DFT results

4H-SiC (space group P63mc), +0.5% biaxial strain in the (0001) plane
functional: Tersoff (force field)
strain-induced change in total energy: 0.949 meV per atom
mean biaxial stress (tension positive): 2.986 GPa

Zr3Nb2N5 (space group R-3m)
functional: r2SCAN
volume: 11.5 Å^3/atom

Hf₃Se₅Te, nanosheet, +1.6% uniaxial strain along the shortest lattice vector
functional: LDA
VBM depth below vacuum: 5.55 eV

ordered AlSb₀.₂₅As₀.₇₅ (space group P4̄3m)
functional: GW (G0W0 from PBE)
theoretical energy gap: 1.29 eV

GeSe₆Sn₂ (space group P3̄1m), (0001) plane strained biaxially by +1.2%
functional: r²SCAN+D3(BJ)
strain along the (0001) plane normal: -0.943 %

ordered GaTe₀.₅Se₀.₅, nanosheet
functional: r2SCAN
mean nearest-neighbor separation: 2.504 angstrom
z_max − z_min of the atomic positions: 4.843 angstrom
unit-cell edge length a: 3.935 angstrom
mean distance between the gallium site and the 4 closest atoms: 2.539 angstrom

CoNi₄Si₁₀ (space group Immm), uniaxially strained by +3% along [001]
functional: PW91
N(E) within ~0.4 eV of EF: 0.248 states/eV per atom
strain-induced change in total energy: 5.783 meV per atom
σ_uniaxial (tensile > 0): 4.723 GPa

rock-salt niobium monocarbide (space group Fm3̄m)
functional: rSCAN
remark: doubtful: it includes the strain energy of another functional's geometry
E_f: -0.71 eV per atom
experiment: formation enthalpy -33 kcal/mol (NaCl type, 298 K)

B₂CoNi (space group P2₁/m), uniaxially strained by -2.4% along [001]
functional: PET-OMAD-S (machine-learned potential)
strain-induced change in total energy: 4.429 meV per atom
σ_uniaxial (tensile > 0): -7.873 GPa

CdPbSSe (space group R3m), (0001) plane strained biaxially by +3%
functional: r²SCAN+rVV10
hole effective mass mh* harmonically averaged over directions: 0.567 m_e
strain-induced change in total energy: 13.46 meV per atom
mean biaxial stress (tension positive): 2.952 GPa

WMoO6 (space group Imma), +1% uniaxial strain along [010]
functional: PBEsol
theoretical energy gap: 0.18 eV

AsGa₃P₂ (space group I4̄m2)
functional: LDA
B0: 85 GPa

CaHfPt2 (space group Amm2)
functional: LDA
E_f: -0.91 eV per atom

ordered Sn₀.₂Si₀.₈C (space group P3m1)
functional: PET-MAD-S 1.6 (machine-learned potential)
elastic constant C44: 122.1 GPa

RbH8InN4 (space group P4/n)
functional: PET-MAD-S 1.6+D3(BJ) (machine-learned potential)
volume: 11.5 Å^3/atom

Heusler AlMn₂V (space group Fm3̄m)
functional: LDA
remark: doubtful
magnetic moment per atom: 0.49 Bohr magnetons per atom
experiment: saturation moment per atom 0.485 μB (L21, 5 K)

AlAs₂In₂Sb (space group Imm2), (010) plane strained biaxially by +1.2%
functional: PBEsol
unit-cell edge length a: 4.351 angstrom
b-axis length: 4.296 angstrom
c-axis length: 18.50 angstrom
D_calc: 5.074 g/cm3
mean nearest-neighbor separation: 2.613 angstrom
d_min(Sb–first shell): 2.651 angstrom

Ga₂NP (space group P4̄m2)
functional: LDA
elastic constant C33: 172.9 GPa
elastic constant C44: 86.84 GPa
VRH Poisson's ratio: 0.267
Vickers hardness (empirical model): 10.66 GPa
longitudinal acoustic velocity (polycrystalline average): 6.607 km/s
aggregate shear-wave velocity VS: 3.723 km/s

SiO2 (space group P6222)
functional: HSE06@PBE
theoretical energy gap: 7.38 eV
experiment: SiO2 (quartz, P3121): band gap 9.0 eV (approximate)

AlAsGaSb (space group Pmm2), (001) plane strained biaxially by -2%
functional: r2SCAN
theoretical smallest direct gap: 0.637 eV

GaGeScTe₄, nanosheet
functional: PBEsol
mean nearest-neighbor separation: 2.776 angstrom
z_max − z_min of the atomic positions: 10.85 angstrom
unit-cell edge length a: 3.967 angstrom
mean distance between the gallium site and the 6 closest atoms: 2.799 angstrom

Cr₂P₄TaW (space group Amm2)
functional: LDA
N(E) within ~0.2 eV of EF: 0.444 states/eV per atom

AsBi₃O₇ (space group P1̄), (001) plane strained biaxially by -1%
functional: LDA
electron effective mass: 0.95 m_e

ordered InSe₀.₅S₀.₅ (space group P3m1), under 6 GPa pressure
functional: PBE+D3(BJ)
volume strain εV: -12.56 %

rock-salt potassium bromide, under 4 GPa pressure
functional: HSE06
theoretical energy gap: 5.95 eV
experiment: KBr (NaCl structure, Fm-3m) at ambient pressure: band gap 7.49 eV

Ga3Al3N5Sb (space group P3m1)
functional: HSE06
theoretical energy gap: 0.00 eV

Ga₂InN₄Y (space group Pmmm), under 15 GPa pressure
functional: PBEsol
remark: doubtful
N(E) within ~0.2 eV of EF: 0.099 states/eV per atom

LaBeSbO (space group P4/nmm)
functional: PBE
hole effective mass mh* harmonically averaged over directions: 0.273 m_e

ZrSiC2 (space group P3m1)
functional: PBEsol
E_f: -0.01 eV per atom

ordered Zr₀.₅Ti₀.₅Ge (space group Amm2), (001) plane strained biaxially by +2%
functional: LDA
volume: 16.8 Å^3/atom

tellurium-I
functional: PBEsol+D3
remark: without LO-TO splitting
highest phonon wavenumber at q = 0 (without LO–TO splitting): 132 1/cm
experiment: highest zone-centre phonon 144 cm⁻¹ (crystalline tellurium (helical chains), Raman spectroscopy)

CN₃Nb₄ (space group P3̄m1), uniaxially strained by +0.5% along [0001]
functional: PBEsol
average Poisson strain: -0.182 %